(110) La4Mg3Ge surface [P4/mmm], 11.1 Å film by PBEsol → workfunction 3.26 eV
(110) ZnCoTi2 surface [P4/mmm], 10.6 Å film by r²SCAN → N(E) within ~0.2 eV of EF 0.791 states/eV per atom, spin polarization near the Fermi level 36.26 %, highest spin moment of any atom 1.541 Bohr magnetons
(110) W5V4 surface [I4/mmm], 13.0 Å film by HSE06 → computed Eg 0.00 eV
ordered CsTiTe1.5Se0.5 [P1] by PBEsol (remark: doubtful: the gap is so narrow that the bands may be inverted) → effective mass of electrons 1.62 mₑ
ordered BaSe0.2S0.6Te0.2 [Imm2] by HSE06 → density 4.600 g/cm³, mean NN distance 3.226 Å, lattice parameter a 4.636 Å, b-axis lattice constant 6.621 Å, lattice constant c 23.27 Å, mean interatomic distance between selenium and its 6 nearest neighbouring atoms 3.288 Å
Ag2GeS3 [Cmc21], Se substituting for S (next to 1 Ge), 1 in 24 by rMS-RPBEl → computed largest gap near EF 0.777 eV, computed energy gap between occupied and unoccupied states 0.777 eV [measured: undoped Ag2GeS3 (Cmc21): band gap = 1.98 eV (optical absorption edge)]
Al2CoRh2CrTi2 [P-4m2], ruthenium substituting for rhodium (Ru_Rh) (site 1 of 2), 1 in 8 by r²SCAN (remark: doubtful: the average over energy may be far from the value at the Fermi level itself, and can even change the other way) → spin polarization near the Fermi level -14.79 %
Ga2Au8Sb [P-1], neutral gallium antisite on the gold site (Ga_Au) (8-fold site), 33-atom cell by HISS → N(E) within ~0.4 eV of EF 0.236 states/eV per atom
LaTlI [P-3m1], sheet, 2 layers by HSE06+D3 → computed lowest direct bandgap 1.239 eV
HfTaS2Se2 [Cm] by rVV10 → N(E) within ~0.2 eV of EF 0.383 states/eV per atom
Pt3Cr5 [Cmmm], aluminum substituting for platinum (Al_Pt) (next to 8 Cr and 4 Pt), 1 in 12 by PBEsol (remark: doubtful: the cells may be in different spin or electronic states, so their differences needn't come from the stated change) → substitutional energy -0.12 eV
ScSbSe3 [P2_1/m] by rVV10 → formation energy -0.95 eV per atom